Calculated properties

| Compound | Symmetry | System | Functional | Remark | Highest Γ-point phonon frequency [cm⁻¹] | experimental value |
|---|---|---|---|---|---|---|
| SiCl₃ | #148 | at a pressure of 4 GPa | rVV10 | without LO-TO splitting | 620 | - |
| K₂HfBrI₅ | #107 | - | PET-MAD-S 1.6 (machine-learned potential) | without LO-TO splitting | 196 | - |
| KLiCdSe₂ | #119 | - | PET-OMAD-S (machine-learned potential) | without LO-TO splitting | 320 | - |
| Pb₆SSe₅ | #12 | biaxially strained by +0.5% in the (100) plane | DFT (r2SCAN) | without LO-TO splitting | 165 | - |
| infinite-layer SrCuO₂ | #123 | - | DFT-PBEsol | without LO-TO splitting | 519 | SrCuO2 (Cmcm): highest zone-centre phonon = 580 cm⁻¹ (single crystal, polarized far-infrared reflectivity fit) |
| TiSnS₂Te₂ | #156 | - | r²SCAN+D3(BJ) | without LO-TO splitting | 324 | - |
| KRhSe₂ | #160 | biaxially strained by +3% in the (0001) plane | DFT-PBEsol | without LO-TO splitting | 231 | - |
| CsSbCl₆ | #148 | biaxially strained by +1.2% in the (0001) plane | r²SCAN+D3(BJ)-ATM | without LO-TO splitting | 324 | - |
| TiV₃C₄ | #25 | - | hybrid DFT (HSE06) | without LO-TO splitting | 735 | - |
| CdHg₅S₂Se₄ | #1 | +1% biaxial strain in (001), no Poisson relaxation | DFT (r2SCAN) | without LO-TO splitting | 254 | - |
| MgCdSSe | P3m1 | at 8 GPa | PET-OMat-S (machine-learned potential) | without LO-TO splitting | 377 | - |
| LuZr₃N₄ | #221 | - | DFT (LDA) | without LO-TO splitting | 537 | - |
| MoPt | #123 | - | DFT (r2SCAN) | without LO-TO splitting | 188 | - |
| Mg₂CdZnS₄ | #8 | - | hybrid DFT (HSE06) | without LO-TO splitting | 358 | - |
| K₂CaSn₂S₄ | #12 | biaxially strained by +3.6% in the (100) plane | DFT (r2SCAN) | without LO-TO splitting | 316 | - |
| NaLiIn₂Te₄ | #82 | - | r²SCAN+D3(BJ) | without LO-TO splitting | 282 | - |
| Au₂SnSTe₂ | #156 | - | DFT-PBEsol | without LO-TO splitting | 179 | - |
| Sc₄N₂O₃ | #12 | - | DFT (r2SCAN) | without LO-TO splitting | 774 | - |
| HfZrRh₂As₂ | #115 | - | DFT (r2SCAN) | without LO-TO splitting | 235 | - |
| Cu2ZnSnS4 | I-4 | +2.4% biaxial strain in the (001) plane | DFT-PBEsol | without LO-TO splitting | 328 | unstrained Cu2ZnSnS4 (I-4): highest zone-centre phonon = 352 cm⁻¹ (single crystal, polarised Raman scattering) |
| Bi₂O₂Se | #139 | - | DFT (r2SCAN) | without LO-TO splitting | 435 | - |
| β-cristobalite SiO₂ | #122 | strained +4.5% in shear between [110] and [001] | Tersoff (force field) | without LO-TO splitting | 1235 | unstrained SiO2 (rutile (stishovite), P42/mnm): highest zone-centre phonon = 967 cm⁻¹ (Raman scattering) |
| PbTe | #194 | - | PET-OMAD-S (machine-learned potential) | without LO-TO splitting | 105 | PbTe (rocksalt, Fm-3m): highest zone-centre phonon = 25.81 cm⁻¹ (single crystal, 100 K, inelastic neutron scattering) |
| MgZn3S2Se2 | R3m | +1% uniaxial strain along [0001] | DFT-PBEsol | without LO-TO splitting | 370 | - |
| TeO₂ | #26 | - | rVV10 | without LO-TO splitting | 742 | TeO2 (alpha-TeO2 tetragonal, P41212): highest zone-centre phonon = 784 cm⁻¹ (single crystal, polarized Raman) |
| Na₂Ag₂TiSe₄ | #21 | - | DFT-PBEsol | without LO-TO splitting | 324 | - |
| InAl₄N₂P₃ | #160 | biaxially strained by +3% in the (101̄0) plane | SevenNet-l3i5 (machine-learned potential) | without LO-TO splitting | 640 | - |
| MgAc₂O₄ | #139 | - | N12 | without LO-TO splitting | 655 | - |
| Y₃RhIn₂Al₃ | #189 | - | DFT-PBEsol | without LO-TO splitting | 328 | - |
| GdSnN | P4/nmm | - | hybrid DFT (HSE06) | without LO-TO splitting | 525 | - |
| Mg₂CdZnO₄ | #111 | - | r²SCAN+D3(BJ)-ATM | without LO-TO splitting | 540 | - |
| PtS | #84 | - | GFN1-xTB (tight binding) | without LO-TO splitting | 371 | - |